DFT results

HSE06 predicts that Zr2SnTiO8 (I-42m) has a computed direct gap E_g,dir of 3.647 eV.
PET-OMAD-S (machine-learned potential) gives BaSrHgBi2 (P3m1) a C44 of 20.25 GPa.
PET-MAD-S 1.6 (machine-learned potential) gives Mo3Si5C8 (P3m1) a bulk modulus of 211 GPa.
r2SCAN gives Ga₂In₄As₃Sb₃ (Amm2, #38) (at 3 gigapascals) a lattice parameter a of 16.41 angstrom, a lattice parameter b of 5.528 angstrom, a lattice parameter c of 6.227 angstrom, a ρ_calc of 6.990 g/cc and an avg. NN distance r_NN of 2.703 angstrom.
PBE+D3(BJ) gives In₈Te₃Se₃S₂ (P3m1, #156) a lattice parameter a of 4.109 angstrom, a lattice parameter c of 33.68 angstrom, a ρ_calc of 5.403 g/cc, an avg. NN distance r_NN of 2.701 angstrom, a minimum distance from S to its nearest neighbors of 2.590 angstrom and a distance from sulfur to the furthest atom in its first coordination sphere of 2.595 angstrom.
rigid-ion Morse (force field) gives titanium orthosilicate (F4̄3m, #216) (biaxially strained by +1.5% in the (001) plane) a volume of 20.2 Å^3/atom.
As measured, CuNbO3 (C2/m) has a volume of 13.54 Å³/atom (diffraction). MACE-MPA-0 (machine-learned potential) predicts that CuNbO3 (Cmcm) has a volume of 11.6 Å^3/atom.
PBEsol gives InBSb₂ (P3m1, #156) (biaxially strained by +0.8% in the (112̄0) plane) a strain component in the direction normal to (112̄0) of -0.892 %.
In experiments on TlBiS2 (R-3m), a = 4.104, c = 21.872 Å (295 K, diffraction). PBEsol gives thallium bismuth disulfide (R3̄m, #166) a lattice parameter a of 4.085 angstrom, a lattice parameter c of 21.70 angstrom, a ρ_calc of 7.583 g/cc and an avg. NN distance r_NN of 2.904 angstrom.
PBEsol predicts that Li2PdH4 (I4/mmm) (+3% biaxial strain in the (001) plane) has a volume of 9.7 Å^3/atom.
PBEsol predicts that Al₃InN₄ (P3m1, #156) has a lowest zone-center optical phonon frequency (negative if imaginary) of 93.87 1/cm and a mean high-frequency relative permittivity of 5.374.
LDA gives Fe₂HgS₄ (Fd3̄m, #227) a DOS near E_F (about ±0.4 eV) of 0.965 states/eV per atom, a spin polarization P close to the Fermi level of -58.17 % and a maximum local spin moment of 0.811 Bohr magnetons.
GLLB-SC predicts that AlGa₃P₄ (P3m1, #156) has a computed direct gap E_g,dir of 2.490 eV.
optB88-vdW gives L12 Co₃Nb (at 7.5 gigapascals) a bulk modulus of 273 GPa.
PBE predicts that hafnium(IV) selenide (P2₁/c, #14) (biaxially strained by +2% in the (100) plane) has a distance from hafnium to the furthest atom in its first coordination sphere of 2.878 angstrom and a strain component in the direction normal to (100) of -1.217 %.
PBE predicts that CdPbSe₂ (R3̄m, #166) has a m_h* (harmonic average over directions) of 0.355 m₀.
PBEsol predicts that Ge2SiN4 (I-42d) (-3.6% biaxial strain in the (001) plane, other dimensions held) has an avg. NN distance r_NN of 1.749 angstrom.
PW91 predicts that MoTaS₃Se (P3m1, #156) (biaxially strained by +3% in the (0001) plane) has a DOS near E_F (about ±0.2 eV) of 0.433 states/eV per atom.
rigid-ion Morse (force field) predicts that SnGeSi₂O₈ (Pm, #6) (biaxially strained by +0.75% in the (001) plane) has a volume of 9.5 Å^3/atom.
LDA gives Zn₂SSe (R3m, #160) a m_h* (harmonic average over directions) of 0.291 m₀.
PBEsol gives VNaO₂ (C2/m, #12) a mean distance d_avg of the 6 nearest atoms from the V site of 2.022 angstrom.
PBEsol predicts that GaInO₃ (R32, #155) (remark: doubtful) has a m_h* (harmonic average over directions) of 2.447 m₀.
LAK gives Ta₄TiZrSi₁₂ (P2, #3) (remark: doubtful: it includes the strain energy of another functional's geometry) a ΔE_f of -0.38 eV/atom.
PBEsol predicts that AgCuPtSn (F-43m) has a volume of 16.0 Å^3/atom.
PBE predicts that Sn₃Pb₃STe₅ (Pmmm, #47) (+1.5% [001] uniaxial strain) has a strain energy of 1.139 meV atom⁻¹ and a uniaxial tensile stress (negative in compression) of 0.734 GPa.
PBE gives Co₂V₂LuB (Cmm2, #35) a volume of 13.2 Å^3/atom.
SevenNet-l3i5 (machine-learned potential) predicts that AlInZn₂O₅ (P6₃/mmc, #194) has a C44 of 47.43 GPa, a polycrystalline Poisson's ratio ν (Hill average) of 0.347, a polycrystalline longitudinal elastic wave velocity v_l of 6.393 km s⁻¹, a transverse elastic wave velocity in the polycrystal of 3.091 km s⁻¹ and a θ_D from elastic constants of 453.7 K.
rigid-ion Morse (force field) gives Ti2ZrSnO8 (I-4) a volume of 11.1 Å^3/atom.
r2SCAN gives AlGaIn₂O₆ (Cm, #8) a computed direct gap E_g,dir of 1.952 eV.
PBE gives a nanosheet of ReVSe₂S₂ (uniaxial strain of -1% in the sheet plane, transverse to the shortest primitive vector) a computed direct gap E_g,dir of 1.218 eV.
HSE06@PBE predicts that Zn₂HgCdTe₄ (Cm, #8) (+1% [010] uniaxial strain) has a computed bandgap of 1.03 eV.
rSCAN predicts that SnSi₅ (P3m1, #156) has a computed bandgap of 0.24 eV.